According to PET-OMat-S (machine-learned potential), Ru3Ni (P-6m2) (+3% biaxial strain in the (0001) plane) has a strain energy of 34.70 meV atom⁻¹ and a mean in-plane stress σ∥ (positive = tensile) of 13.04 GPa.
According to revPBE, AgInAu₂Sn intermetallic (No. 156) (pressurized to 6 GPa) has a N(E) within ~0.2 eV of EF of 0.315 states/eV per atom.
According to HSE06@PBE, GeBi₂Sb₂Te₇ (No. 164) (under biaxial strain of +1% in the (0001) plane) (remark: doubtful: the step to a band edge, which was taken from another method's bands, may not hold here) has a calculated energy gap of 0.38 eV.
According to GFN1-xTB (tight binding), Mo₆InS₈ Chevrel phase (under biaxial strain of -0.75% in the (0001) plane) has an average volume per atom of 17.8 A^3/atom.
At the GGA-PBE level, niobium titanium nitride (Nb₃TiN₄) (No. 187) (-3% (0001) biaxial strain, out-of-plane dimension fixed) shows a mean NN distance of 2.167 Å, a shortest Ti–X distance (X in the first shell) of 2.141 Å and a longest Ti–neighbour distance in the first coordination sphere of 2.141 Å.
At the GGA-PBE level, Cs₂CdS₂O₆ (No. 166) shows an average volume per atom of 19.2 A^3/atom.
At the EAM (force field) level, Mo₂PtAg intermetallic (No. 25) (-1.2% strain applied along the [010] axis) shows an average volume per atom of 16.6 A^3/atom.
According to GGA-PBE, NaGdO2 (I41/amd) (+2% biaxial strain in the (001) plane) (remark: without LO-TO splitting) has a maximum zone-center phonon frequency (no LO-TO splitting) of 402 1/cm.
According to PET-OMat-S (machine-learned potential), ordered PdGe₀.₂₅Si₀.₇₅ (No. 146) has a stiffness matrix element C11 of 179.2 GPa, a stiffness matrix element C12 of 112.4 GPa, a stiffness matrix element C13 of 113.2 GPa, a stiffness matrix element C33 of 147.6 GPa and a stiffness matrix element C44 of 0.05 GPa.
According to r²SCAN, cadmium zinc selenide (Cd₅ZnSe₆) (No. 12) has a crystal density of 6.696 g/cc, a mean NN distance of 2.683 Å, a unit-cell edge length a of 20.82 Å, a b-axis lattice constant of 4.007 Å, a c lattice constant of 6.935 Å and an interaxial angle β in the conventional cell of 109.2 deg.
At the GGA-PBEsol level, ordered Sn₀.₅Si₀.₅O₂ (No. 216) (pressurized to 0.5 GPa) shows a conduction-band effective mass of 0.48 mₑ.
According to rev-vdW-DF2, La₂GeCl₂ (No. 166) has a VRH shear modulus G of 15.56 GPa, a VRH Young's modulus of 39.13 GPa, a stiffness matrix element C11 of 77.56 GPa, a stiffness matrix element C12 of 22.21 GPa and a stiffness matrix element C13 of 14.03 GPa.
According to SevenNet-0+D3(BJ) (machine-learned potential), MgGeTi2O6 (R3) (-1.5% biaxial strain in the (11-20) plane) has a strain energy of -1.927 meV atom⁻¹ and a mean in-plane stress σ∥ (positive = tensile) of -1.872 GPa.
According to r²SCAN, bismuth oxide (BiO₂) (No. 136) has a N(E) within ~0.2 eV of EF of 0.358 states/eV per atom.
At the GGA-PBEsol level, a 2D sheet of ordered W₀.₅Mo₀.₅S₂ shows a calculated energy gap of 1.82 eV.
At the LDA (VWN) level, LaScO3 (P3m1) shows a calculated direct gap Eg,dir of 3.722 eV. In experiments on LaScO3 (Pnma), the band gap is 6.0 eV (onset of optical conductivity).
At the GGA-PBE level, ordered Ga₀.₇₅Al₀.₂₅N (No. 8) (under biaxial strain of +1% in the (100) plane) shows a directional harmonic mean hole mass ⟨1/mh*⟩⁻¹ of 0.468 mₑ, a strain energy of 2.797 meV atom⁻¹ and a mean in-plane stress σ∥ (positive = tensile) of 3.962 GPa.
According to r²SCAN, sodium tin oxide (Na₄SnO₄) (No. 2) (under uniaxial strain of -4.5% in the [001] direction, other dimensions fixed) has a calculated energy gap of 2.77 eV.
According to PBEsol+D3(BJ), MgB2Cl8 (P-3m1) (remark: doubtful) has a directional harmonic mean hole mass ⟨1/mh*⟩⁻¹ of 2.901 mₑ.
At the optB88-vdW level, Ti₂Nb₂CN₃ (No. 47) shows a N(E) within ~0.2 eV of EF of 0.405 states/eV per atom.
According to r²SCAN, LiBaLuTeO₆ (No. 216) has a conduction-band effective mass of 0.38 mₑ.
According to HSE06@PBE, a sheet of GeSe (+1.5% uniaxial strain along a shortest lattice vector) has a calculated energy gap of 1.25 eV.
At the PET-OMat-S (machine-learned potential) level, gold copper iodide (AuCu₂I₃) (No. 156) shows an average volume per atom of 30.0 A^3/atom.
At the GGA-PBE level, Hf2As2S (P-3m1) (remark: doubtful: the gap is so narrow that the bands may be inverted) shows a directional harmonic mean hole mass ⟨1/mh*⟩⁻¹ of 0.249 mₑ.